compound & space group & measured & functional & volume [Å³/atom] \\
\hline
B2S3 & P21/c & volume = 20.04 Å³/atom (diffraction) & r2SCAN+rVV10 & 19.7 \\
Tb$_3$WO$_6$(BO$_3$) & P6$_3$ & - & DFT-r2SCAN & 11.9 \\
NiIn$_{18}$Mo$_2$O$_{36}$ & P1 & - & r2SCANh & 12.1 \\
LiLa2RuO6 & P21/c & volume = 12.20 Å³/atom (diffraction) & DFT-r2SCAN & 12.3 \\
MnFeCo$_2$ & P4/mmm & - & DFT-r2SCAN & 11.5 \\
Ba4Pd3Cu & Pmm2 & - & r2SCAN+rVV10 & 30.2 \\
KCdI$_3$ & Pnma & - & DFT-HSE06 & 38.8 \\
MgZn$_{15}$Be$_{16}$Te$_{32}$ & I-4m2 & - & HSEsol & 25.0 \\